First-principles data

compound & symmetry & experiment & theory & remark & result \\
\hline
CsFeO$_2$ & Cmce & CsFeO2 (Pbca): ordered moment = 3.9 μB (for Fe, neutron powder diffraction) & r2SCAN+U & - & largest atomic moment 3.64 μB; magnetisation 0.00 T; lead of parallel spins over the best other order -242 meV per magnetic atom \\
CsF$_2$ & I4/mmm & - & r²SCAN & - & largest atomic moment 0.48 μB; magnetisation 0.00 T; lead of parallel spins over the best other order -1 meV per magnetic atom \\
K$_4$Cu$_3$Cl$_8$ & Cmmm & - & r2SCAN+rVV10 & - & largest atomic moment 0.55 μB; magnetisation 0.00 T; lead of parallel spins over the best other order -5 meV per magnetic atom \\
Mn(OH)$_3$ & Cc & - & r2SCAN+U+rVV10 & - & largest atomic moment 3.40 μB; magnetisation 0.90 T; lead of parallel spins over the best other order 8 meV per magnetic atom \\
CsRh2Te2 & I4/mmm & - & GGA-PBE & - & largest atomic moment 0.25 μB; magnetisation 0.05 T; size of the spin polarisation at Fermi level 10 %; lead of parallel spins over the best other order 0.0 meV per magnetic atom \\
Cs$_2$LiMoCl$_6$ & R$\bar{3}$ & - & r2SCAN+U+rVV10 & - & largest atomic moment 2.07 μB; magnetisation 0.00 T \\
RbMnZrF$_7$ & Cmcm & - & r2SCAN+U & the magnetic order is undecided & largest atomic moment 4.30 μB; magnetisation 0.38 T; lead of parallel spins over the best other order 0.0 meV per magnetic atom \\
NiF$_4$ & C2/m & - & r²SCAN & - & largest atomic moment 2.11 μB; magnetisation 0.40 T \\
FeRhPtCu & P4mm & - & r²SCAN & - & largest atomic moment 3.43 μB; magnetisation 0.99 T; size of the spin polarisation at Fermi level 28 %; lead of parallel spins over the best other order 100 meV per magnetic atom \\
LiMnF3 & R3c & - & r2SCAN+U & - & largest atomic moment 4.23 μB; magnetisation 0.00 T; lead of parallel spins over the best other order -15 meV per magnetic atom \\
GdYI$_6$ & R$\bar{3}$ & - & r2SCAN+rVV10 & - & largest atomic moment 7.01 μB; magnetisation 0.25 T; lead of parallel spins over the best other order 0.0 meV per magnetic atom \\
Ba$_2$Pd$_3$O$_4$Br$_2$ & I4/mmm & - & r²SCAN & the magnetic order is undecided & largest atomic moment 0.07 μB; magnetisation 0.02 T; size of the spin polarisation at Fermi level 44 %; lead of parallel spins over the best other order 1 meV per magnetic atom \\
MnFe$_2$TcO$_6$ & R32 & - & r2SCAN+U & - & largest atomic moment 4.03 μB; magnetisation 0.00 T; lead of parallel spins over the best other order -258 meV per magnetic atom \\
Na$_3$Mn$_2$Cl$_8$ & C2/c & - & HSE06 & - & largest atomic moment 4.41 μB; magnetisation 0.00 T; lead of parallel spins over the best other order -11 meV per magnetic atom \\
CoFeVO$_4$ & Pm & - & r2SCAN+U & - & largest atomic moment 3.94 μB; magnetisation 0.00 T; lead of parallel spins over the best other order -120 meV per magnetic atom \\
MnCrTi$_2$O$_6$ & P1 & - & r2SCAN+U & - & largest atomic moment 4.10 μB; magnetisation 0.11 T; lead of parallel spins over the best other order -36.3 meV per magnetic atom \\